Simulation summary

Calculations on the (110) surface of Ni2TiSn (P4/mmm) (no spin) with r2SCAN yield a work function of 4.23 eV.
With r2SCAN, we obtain for molybdic oxide (No. 129) a volume of 14.2 Å³/atom. When MoO3 (Pnma) is measured, the volume is 12.68 Å³/atom (293 K, diffraction).
With HSE06, we obtain for half-Heusler MgNiSb a magnetic moment of 0.00 μB/atom.
With QSGW with the vertex, we obtain for zirconium(IV) selenide (No. 227) a band gap by QSGW with the vertex of 0.95 eV and a least direct gap by QSGW with the vertex of 0.95 eV. As measured, ZrSe2 (P-3m1) has a band gap of 1.18 eV and a smallest direct gap of 1.61 eV.
Calculations on the (10-12) surface of FeRh3Zn2 (P-3m1) with r2SCAN yield a surface energy of 2.01 J/m2.
Calculations on zinc blende beryllium sulphide (No. 216) with HSE06 yield a magnetic moment of 0.00 μB/atom.
Calculations on the (101) surface of BaLa2V2O7 (I4/mmm) with r2SCAN yield an adsorption energy of whole H2 in r2SCAN of -0.20 eV.
With HSE06, we obtain for CsBe₂ScAl₆V₂O₁₈ (No. 166) a calculated least direct gap of 4.41 eV.
Calculations on the bismuth tin telluride BiSnTe₃ (No. 160) with r2SCAN+rVV10 yield a shear modulus of 10 GPa and a Young's modulus of 27 GPa.
Calculations on Ni₆Hg₂Cd₂Zn₃Al₂ (No. 139) with r2SCAN yield a formation energy of -0.26 eV/atom.
With r2SCAN+rVV10, we obtain for the sodium gallium titanium oxide NaGaTi₂O₆ (No. 63) a shear modulus of 41 GPa and a Young's modulus of 105 GPa.
With HSE06, we obtain for the magnesium zinc beryllium telluride Mg₂ZnBeTe₄ (No. 82) a calculated band gap of 3.06 eV.
Calculations on the thallium magnesium zinc telluride TlMg₃Zn₈Te₁₂ (No. 1) with HSEsol yield a formation energy of -0.62 eV/atom.
With r2SCAN+rVV10, we obtain for CaLaAsTe (No. 131) a shear modulus of 34 GPa and a Young's modulus of 84 GPa.
With DD-RSH-CAM with spin-orbit coupling, we obtain for Sr₂Ag₂SeSF₂ (No. 99) a calculated band gap of 2.86 eV.
Calculations on CsNiGe₂Te₆ (No. 149) with r2SCAN+rVV10 yield a bulk modulus of 22 GPa.
Calculations on the lithium lead cadmium selenide Li₂PbCd₁₃Se₁₆ (No. 121) with r2SCAN yield a shear modulus of 14 GPa and a Young's modulus of 38 GPa.
With r2SCAN+rVV10, we obtain for KBaPdTaO₆ (No. 216) a shear modulus of 113 GPa and a Young's modulus of 280 GPa.
Calculations on a (013)-oriented monoclinic yttrium oxytungstate surface with r2SCAN (remark: may be polar) yield a surface energy of 1.16 J/m2.
Calculations on CuGa2Al(NH3)Se5 (Pmn21) with rev-vdW-DF2 yield a formation energy of -0.50 eV/atom.
Calculations on PbBiMn2AlO8 (C2/m) with r2SCAN+U+rVV10 yield a largest atomic moment of 2.62 μB, a magnetisation of 0.00 T and a lead of parallel spins over the best other order of -2 meV per magnetic atom.
Calculations on GdGa₁₈B₅N₂₄ (No. 1) with r2SCAN yield a calculated band gap of 2.28 eV.
Calculations on a silicon atom occupying a phosphorus lattice site in potassium beryllium phosphide K₄BeP₂ (No. 166) with the study of a defect (r2SCAN, against HSE06's band edges, with one trapped carrier's self-interaction removed) yield a defect's formation energy in mid-gap, under the growth that favours it of 0.96 eV.
With r2SCAN+U, we obtain for the yttrium copper oxide YCu₃₁O₄₈ (No. 146) a largest atomic moment of 0.91 μB and a magnetisation of 0.03 T.